DFT results

| Compound | Symmetry | System | Theory | Result | measured |
|---|---|---|---|---|---|
| rhombohedral Pt2NiAl3 | R3m, no. 160 | In replacing Al (site 1 of 3), 1 out of 12 | HLE17 | DOS within ~0.4 eV of E_F 0.462 states/eV per atom | - |
| α-cristobalite germania | - | Se replacing Ge, 1 out of 8 | PBEsol+U | computed width of the largest electronic gap close to E_F 2.788 eV; computed E_gap (HOMO-LUMO) 2.788 eV | undoped GeO2 (rutile, P42/mnm): band gap 4.6 eV (single crystal, spectroscopic ellipsometry) |
| Si2CGe | Cm | (010) surface, 8.3 Å film | PBEsol | surface formation energy 1.14 J/m^2 | - |
| cubic TiVCrMn | F-43m, no. 216 | - | MACE-MPA-0 (machine-learned potential) | formation energy -0.17 eV atom⁻¹ | - |